Calculations on AlAs₃Ga₂ [P3m1] (constrained to the Ga₂AlP₃ lattice) with HSE06@PBE yield a calculated smallest valence-to-conduction band gap at the same k-point of 2.444 eV.
Calculations on Al₅As₆Ga [Pmm2] ((001) in-plane biaxial strain of +3%) with HSE06@PBE yield a calculated smallest valence-to-conduction band gap at the same k-point of 1.708 eV.
With LDA, we obtain for InO₃Sc [Cm] a calculated smallest valence-to-conduction band gap at the same k-point of 2.811 eV.
Measurements on unstrained SiC (cubic, F-43m) find a smallest direct gap of 6.0 eV (300 K). Calculations on beta-carborundum (ε_[001] = +2%, uniaxial) with HSE06@PBE yield a calculated smallest valence-to-conduction band gap at the same k-point of 5.716 eV.
Experiment gives SnO2 (P42/mnm) a band gap of 3.5 eV (n-type electrode). Calculations on rutile tin(IV) oxide with HSE06@PBE yield a calculated smallest valence-to-conduction band gap at the same k-point of 2.338 eV.
Calculations on Al₃N₄Y [Cmmm] ((001) in-plane biaxial strain of +3%) with GLLB-SC yield a calculated smallest valence-to-conduction band gap at the same k-point of 3.626 eV.
Calculations on ordered Ge₀.₅Sn₀.₅O [P2₁/m] (constrained to the CdSnO₂ lattice) with HSE06@PBE yield a calculated smallest valence-to-conduction band gap at the same k-point of 1.656 eV.
Calculations on ordered Sn₀.₅Si₀.₅O₂ [Pnc2] (+1.12% [001]/[010] shear strain) with PBE0 yield a calculated smallest valence-to-conduction band gap at the same k-point of 4.658 eV.
With HSE06, we obtain for Y3AlN4 [R-3m] a calculated smallest valence-to-conduction band gap at the same k-point of 2.247 eV.
With rev-vdW-DF2, we obtain for Ge4SSe3 [Pm] (at 4 GPa) a calculated smallest valence-to-conduction band gap at the same k-point of 0.785 eV.
With GW (G0W0@PBE), we obtain for ordered Ge₀.₅Si₀.₅S₂ [I4̄] a calculated smallest valence-to-conduction band gap at the same k-point of 3.998 eV.
Calculations on AlB₅N₄P₂ [Amm2] (at p = 4.5 GPa) with HSE06@PBE yield a calculated smallest valence-to-conduction band gap at the same k-point of 1.159 eV.
Measurements on InP (P63mc) find a band gap of 1.42 eV (nanostructure, 300 K, photoluminescence). Calculations on WZ indium monophosphide with HSE06 yield a calculated smallest valence-to-conduction band gap at the same k-point of 1.539 eV.
In the lab, Cs2SnCl6 (Fm-3m) shows a band gap of 3.9 eV (vacancy-ordered double perovskite). With HSEsol, we obtain for vacancy-ordered double perovskite Cs2SnCl6 [Fm-3m] a calculated smallest valence-to-conduction band gap at the same k-point of 3.908 eV.
With GLLB-SC, we obtain for B₄P₃Sb [P4̄3m] ((110) biaxial strain, ε_∥ = +3%, ε_⊥ = 0) a calculated smallest valence-to-conduction band gap at the same k-point of 1.144 eV.
Calculations on ZrSi5C6 [P3m1] with HSE06@PBE yield a calculated smallest valence-to-conduction band gap at the same k-point of 1.444 eV.